First-principles data

Task: estimate the MACE-MPA-0 (machine-learned potential) result for In2ZnS2TeSe (space group P1).
Answer: atomic volume 28.6 Å3/atom

Q: What does DFT (PBEsol) give for BAlNP (space group Pmc21)?
A: The atomic volume is 10.6 Å3/atom.

Task: estimate the LAK result for InAl5 (space group P4/mmm).
Answer: atomic volume 17.7 Å3/atom

Task: estimate the PET-MAD-S 1.6 (machine-learned potential) result for ZnTe (space group F-43m).
Answer: atomic volume 28.5 Å3/atom
Experiment gives it a volume of 28.22 Å³/atom (diffraction).

Q: What does DFT (PBEsol) give for NiAs-type scandium monotelluride (+3% axial strain in the [11-20] direction) (remark: doubtful)?
A: The ⟨vF⟩ is 2.964 10⁵ m/s.

Q: What does hybrid DFT (HSE06) give for La3P2Se (space group Immm) (at the lattice parameters of La3P2S)?
A: The theoretical electronic band gap is 0.00 eV.

Task: estimate the PET-OMAD-S (machine-learned potential) result for TiHf2C3 (space group I4/mmm).
Answer: E_form -0.94 eV/atom

Q: What does DFT (r2SCAN) give for Al4CuIr (space group R-3m)?
A: The ρ(300 K) is 9.2 μΩ·cm.